formula, space group, case, experiment, theory, remark, result
monoclinic HfO2, P21/c, "interstitial Co, charge +1, spin 1, about Ci symmetry, nucleus: Co with 4 O at 2.00 to 2.04 Å and 2 Hf at 2.48 Å, part of the defect and with the most spin", -, PBEsol on HSE06 geometries, not checked against measurements, cobalt-59 electric quadrupole coupling constant eQV_zz/h 143 MHz
reaction Ru(EtCp)(dmpd)* → Ru(cyclo[C(CHCH3)CHCHCHCH])(dmpd)* + H* on Ru(0001) precovered with 10.1 H per nm², -, "1.59 nm² cell, dmpd: 2,4-dimethylpentadienyl", -, harmonic transition-state theory on RPBE//rev-vdW-DF2, "the search may have missed a lower arrangement of the layer; any barrier to entering the layer is left out; may be too fast, as any rise to the separated fragments isn't counted", "log10(reaction probability per collision from the gas) at 300 °C, site blocking by the layer ignored -18.5"
interstitial In atom in Si-rich hydrogenated amorphous silicon nitride (a-SiN:H) containing 13 at.% H, -, "charge state +1, EF at midgap, averaged over the lowest-energy site of each cell", -, DD-PBE0 on r2SCAN geometries, not checked against measurements; the glass is a bond-switching model, solution energy relative to an isolated In atom -1.03 eV
2-atom Cu cluster on bare C54-TiSi2(001), -, "energetically lowest form found, including reactive binding to the surface", -, DFT (PBEsol), "the same calculation in r2SCAN+rVV10 missed its lab check; it reacts with the surface, and a lower structure may well be missing; the thin slab distorts; the surface is metastable, as it has a lower form", energy per atom above the bulk-metal reference 0.16 eV; Eb = (E_slab + n E_atom − E_cluster/slab)/n 3.92 eV
the gas-phase dissociation AlClI → AlI + Cl, -, -, -, PBE0-D3(BJ)//ωB97X-D3(BJ), not checked against measurements, BDE(0 K) 3.19 eV
reaction HF + SiF3(OAs(OH)2) → SiF4 + As(OH)3 in aqueous solution, -, "pure water as a continuum only, non-dissociated solutes at 1 mol/L", -, LC-ωPBE-D3(BJ)/SMD//B3LYP-D4, checked against only a few measurements; the continuum hydrates HF too weakly, ΔG of reaction (25 °C) -12.7 kJ mol⁻¹
α-cristobalite SiO2(101) with 4.9 Q³ silanols/nm², -, "N atom (in a molecule with no bond to the surface; bonded to 2 C and Hf; accepting an H bond from O; one of 4 alike) of intact adsorbed Hf(NEt2)4, coverage 0.61 × 10¹⁴ cm⁻²", -, HSE06 ΔSCF on r2SCAN+rVV10 geometries, "not checked against measurements; at best metastable, as a reacted form is lower", core-level N 1s binding-energy shift (relative to N bonded to 2 C and Hf in gaseous Hf(NEt2)4) 0.30 eV
gas-phase formation of WO2(CH3)Cl and Al(CH3)2Cl from WO2Cl2 and Al(CH3)3 via ligand exchange, -, -, -, PBE0-D3(BJ)//ωB97X-D3(BJ), not checked against measurements, 298 K reaction enthalpy -54.1 kJ mol⁻¹
a-InGaZnO4 (cooling rate 3 K/ps), -, "In atom (neighbours O at 2.06, 2.07, 2.17, 2.21 and 2.49 Å; nearest metal Zn at 3.09 Å; 2.6 Å from the defect) at an O vacancy (charge +1; the missing O was bonded to 2 In, 1 Ga and 1 Zn; nearest metals Ga at 1.5 Å, Zn at 2.0 Å, In at 2.1 Å, In at 2.6 Å and Zn at 3.3 Å)", -, HSE06 on r2SCAN geometries, not checked against measurements; a learned potential made the glass; this method's Ga and In couplings were 30 to 70% too small in two measured radicals; the isotropic part lacks core polarization; this form is never the stable one in HSE06, a_iso(¹¹⁵In) 77.2 MHz; ¹¹⁵In A-tensor principal value (smallest by absolute value) 73.1 MHz; ¹¹⁵In HFCC (intermediate-magnitude principal component) 74.2 MHz; principal ¹¹⁵In hyperfine coupling constant of greatest magnitude 84.2 MHz
F atom loss from gaseous WO2F to form WO2, -, -, -, r2SCAN-D4//ωB97X-D3(BJ), not checked against measurements, BDE(0 K) 6.36 eV
the aqueous cleavage of the Si-Si bond of SiH2(SiH3)-SiH3 (a cluster model of silicon) by HF2⁻, -, "3 further explicit waters, etchant at 1 mol/L, associative path", -, ωB97M-V/SMD//B3LYP-D4, "this method missed its lab check; in ωB97M-V/SMD it lies below a neighboring minimum, so is no barrier from that side", "ΔG‡ of TS3 for Si–F formation with H transfer at 25 °C, measured from the separated reactants 97.9 kJ mol⁻¹"
ion-pair dissociation channel e⁻ + CHF2CHF2 → CHF2⁻ + CHF2⁺ + e⁻ (gas phase), -, "parent molecule: 1,1,2,2-tetrafluoroethane", -, B2GP-PLYP-D3(BJ)//ωB97X-D3(BJ), not checked against measurements, thermodynamic threshold (T = 0 K) 11.98 eV
atomic carbon adsorbed as a layer on W(110), -, supercell area of 1.14 nm², -, rev-vdW-DF2, -, "E_form per adsorbate (mean, 0.9 nm⁻², reference states CH4(g), H2(g)) 0.72 eV; E_form per adsorbate (mean, 3.5 nm⁻², reference states CH4(g), H2(g)) 0.67 eV"
sinoite (Si2N2O), -, "Sn at the Si position, most stable configuration of each charge state", -, HSE06 hybrid DFT, a doubtful state; not checked against measurements, "E_f(strained) − E_f(unstrained) for q = -2 at EF = E_VBM, hydrostatic ΔV/V0 = -1.5% 242 meV; E_f(strained) − E_f(unstrained) for q = -2 at EF = E_VBM, hydrostatic ΔV/V0 = +1.5% -222 meV; change in defect formation energy at -2% biaxial strain in the (001) plane for charge state -2, with the Fermi level at the VBM 542 meV; change in defect formation energy at +2% biaxial strain in the (001) plane for charge state -2, with the Fermi level at the VBM -448 meV; change in defect formation energy at -1% strain under uniaxial stress along [100], charge state -2, Fermi level at the VBM 106 meV; change in defect formation energy at +1% strain under uniaxial stress along [100], charge state -2, Fermi level at the VBM -116 meV"
5-layer stack of MoS2 in AbA CaC BcB CbC BaB stacking, -, "anion positions in capital letters, lowest atomic plane first", -, HSE06 on r2SCAN+rVV10 geometries, not checked against measurements, avg. ESP at layer 2 atoms minus avg. ESP at layer 1 atoms (bottom-up numbering) 57.1 mV; avg. ESP at layer 3 atoms minus avg. ESP at layer 2 atoms (bottom-up numbering) 50.8 mV; avg. ESP at layer 4 atoms minus avg. ESP at layer 3 atoms (bottom-up numbering) -0.2 mV; avg. ESP at layer 5 atoms minus avg. ESP at layer 4 atoms (bottom-up numbering) -56.0 mV
the reaction cyclo[C(CH2CH3)CH2CH2CH2CH2]* → cyclo[C(CH2CH3)CH2CH2CH2CH]* + H* on Rh(111), -, -, -, harmonic transition-state theory on optB88-vdW//rev-vdW-DF2, the same calculation in rev-vdW-DF2 missed its lab check on barriers, "log10 kf(200 °C) in s⁻¹ 10.3; log10 kf(300 °C) in s⁻¹ 10.7; log10 kf(400 °C) in s⁻¹ 11.0; log10 kb (s⁻¹ per site, unit coverages) at 300 °C 6.3"
"SiMe3(NMe2) adsorbed on hydroxylated monoclinic ZrO2(-111), with 4.5 bridging OH per nm²", -, "coverage 0.75 × 10¹⁴ cm⁻², molecular state", -, ωB97M-V//r2SCAN+rVV10, not checked against measurements; a bond of the surface opens, binding energy to the surface (negative if bound) -1.07 eV
MoO(OH)Cl2 adsorbed on the Mo/N-terminated (001) surface of β-Mo2N, -, -, -, RPBE//rev-vdW-DF2, the same calculation in rev-vdW-DF2 missed its lab check, "formation energy relative to Mo(s), HCl(g), H2O(g) and H2(g) -4.05 eV"
TaSi2 (0001), #181, -, TaSi2 (P6422): work function = 4.75 eV, r2SCAN+rVV10//rev-vdW-DF2, not checked against measurements, vacuum work function 4.29 eV
gas-phase dissociative ionization e⁻ + Si(O)Me2 → SiMe2 + O⁺ + 2 e⁻, -, -, -, B2GP-PLYP-D3(BJ)//ωB97X-D3(BJ), not checked against measurements, thermodynamic threshold (T = 0 K) 20.25 eV
alpha-Al2O3, -, "Rh at the Al position, zero net charge", -, HSE06 hybrid DFT, -, Rh–O distance to the 6 nearest O neighbors 2.00 angstrom; spring constant along the Rh–O axis for each of the 6 nearest O atoms 12.5 eV/Å²
gaseous SnMe(SiH3)⁺, -, "doublet, rearranged, cation of: methyl(silyl)tin", -, ωB97X-D3(BJ), -, r(Sn-C) 2.836 angstrom; r(Sn-Si) 3.018 angstrom
adsorbed CH3C(CH)CH2 on Al-terminated Al3Ta(110), -, -, -, rev-vdW-DF2, -, net Bader charge of the adsorbate -1.55 e; adsorption-induced work function shift Δφ for a surface area of 1.4 nm² per adsorbate -0.14 eV; upper end of the adsorbate's harmonic vibrational spectrum 3023 cm-1
ligand exchange reaction [LaF2(H2O)6]⁺ + F⁻ → [LaF3(H2O)5] + H2O in water, -, -, -, r2SCAN-D4/SMD//B3LYP-D4 with 12 explicit outer waters, the same calculation in ωB97M-V/SMD missed its lab check; the method's mean absolute error on like measurements is 1.9 log units, log₁₀ K_bind (25 °C) 2.4